DFT results

crystal	symmetry	system	theory	remark	result	experiment
GeO4Ti	P-3m1	-	PBEsol0	-	calculated E_gap 5.61 eV	-
O2Ti	P42/nmc	-	HSE06	-	calculated direct band gap 4.047 eV	O2Ti (anatase, I41/amd): smallest direct gap 3.98 eV (experiment quoted from earlier work)
Co5Mn3	Im-3m	-	PET-OMat-S (machine-learned potential)	without LO-TO splitting	maximum zone-center phonon frequency (no LO-TO splitting) 300 cm⁻¹	-
SSi2Sn	Cm	at 1.5 GPa	rev-vdW-DF2	-	cell volume per atom 21.2 Å³/atom	-
Li2O6TaV	R3	-	HSE06	-	calculated E_gap 3.74 eV	-
Ge2NiPdSi4	Pm	-	PBEsol	-	density of electronic states g(E) within roughly 0.2 eV on either side of the Fermi level 0.291 states/eV per atom	-
Si2TaTi	Cmmm	-	LAK	doubtful: it includes the strain energy of another functional's geometry	ΔEf -0.29 eV atom⁻¹	-
FeHf9W4	P63/mmc	-	PBE	-	magnetic moment 0.00 μ_B/atom	-
PtPdGeSi	Pmn21	-	PBEsol	-	density of electronic states g(E) within roughly 0.2 eV on either side of the Fermi level 0.246 states/eV per atom	-
AlInMg2O5	P63/mmc	-	r2SCAN	-	cell volume per atom 11.3 Å³/atom	-
WNiAl2	Fm-3m	-	PBEsol	-	density of electronic states g(E) within roughly 0.2 eV on either side of the Fermi level 0.837 states/eV per atom; mean Fermi velocity ⟨vF⟩ 3.622 10⁵ m/s	-
CaF2-type CoSi2	-	-	PET-MAD-S 1.6 (machine-learned potential)	-	lowest zone-center optical phonon frequency (negative if imaginary) 302.1 cm⁻¹	-
Nb2Se5	I4/mmm	at 3 GPa	PBE	-	density of electronic states g(E) within roughly 0.2 eV on either side of the Fermi level 0.495 states/eV per atom	-
ordered Ba0.5Sr0.5TaO3	Amm2	+2.4% uniaxial strain along [100]	PBE	-	a-axis lattice constant 7.971 Å; cell length b 3.190 Å; lattice constant c 10.85 Å; ρ_calc 8.222 g/cm3; nearest-neighbor distance averaged over all atoms 2.198 Å; shortest O–neighbor distance in the first coordination shell 2.051 Å	-
Pb7S6Se	C2/m	-	PBE	-	cell volume per atom 27.5 Å³/atom	-
CNTa2	Pmmm	Pmmm order	PBE	-	a-axis lattice constant 3.137 Å; cell length b 6.319 Å; lattice constant c 8.921 Å; ρ_calc 14.57 g/cm3; nearest-neighbor distance averaged over all atoms 2.201 Å	-